{"formula": "CsMnBr3", "sg": "P63/mmc", "xc": "HSEsol", "spin moment at the Mn site [Bohr magnetons]": 4.51, "measured": "ordered moment = 3.3 μB (for Mn, extrapolated to 0 K, by neutron scattering)"}
{"formula": "magnesium oxide", "xc": "revPBE+D3", "longitudinal elastic wave velocity [km/s]": 9.66, "transverse elastic wave velocity [km/s]": 6.08, "Debye temperature [K]": 949, "measured": "longitudinal speed of sound = 9.68 km/s (periclase, 298 K, isotropic average from elastic moduli), transverse speed of sound = 5.997 km/s (periclase, polycrystal, 298 K, ultrasonic interferometry), Debye temperature = 946 K (limit as T approaches 0 K)"}
{"formula": "NiCeC2", "sg": "Amm2, orthorhombic", "xc": "r²SCAN+D4", "bulk modulus B [GPa]": 143}
{"formula": "thallium tetrathiophosphate", "sg": "Pnma, orthorhombic", "case": "on the r2SCAN+rVV10 structure", "xc": "an optimally tuned hybrid with spin-orbit coupling", "calculated VBM–CBM gap [eV]": 2.73, "measured": "band gap = 2.2 eV (from P K emission and absorption edges, error 0.3 eV, X-ray emission and absorption)"}
{"formula": "B2 AuTm", "xc": "MS2", "E_form [eV atom⁻¹]": -0.87}
{"formula": "polydymite (trinickel tetrasulfide)", "xc": "rev-vdW-DF2", "atomic volume [Å3/atom]": 14.9, "measured": "volume = 15.10 Å³/atom (diffraction)"}
{"formula": "Pt2B", "sg": "P6_3/mmc, hexagonal", "xc": "revTPSS", "lattice parameter a [Å]": 2.891, "unit-cell parameter c [Å]": 10.367}
{"formula": "alpha-MnAs", "sg": "P63/mmc", "xc": "LAK", "spin moment at the Mn site [Bohr magnetons]": 3.99, "spin moment at the As site [Bohr magnetons]": 0.20, "measured": "ordered moment = 3.5 μB (NiAs type, powder, for Mn, 130 K, magnetic form factor extrapolated to zero scattering vector, neutron diffraction), ordered moment = 0.23 μB (NiAs type, for As, induced, antiparallel to Mn moment, neutron diffraction)"}
{"formula": "OsO2", "sg": "P42/mnm", "xc": "r²SCAN+D4", "E_form [eV atom⁻¹]": -1.07, "measured": "formation enthalpy = -294.7 kJ/mol (298 K, Kubaschewski thermochemical tables)"}
{"formula": "diiron phosphide", "sg": "P-62m, hexagonal", "xc": "r2SCAN meta-GGA", "bulk modulus B [GPa]": 227, "measured": "bulk modulus = 165 GPa (powder)"}
{"formula": "rock-salt SrTe", "sg": "Fm-3m", "xc": "r²SCANh", "lattice parameter a [Å]": 6.706, "measured": "a = 6.66 Å (cF8)"}
{"formula": "calcium metagermanate perovskite", "sg": "Pnma, orthorhombic", "xc": "HSE06 hybrid DFT", "calculated Eg^dir [eV]": 3.98}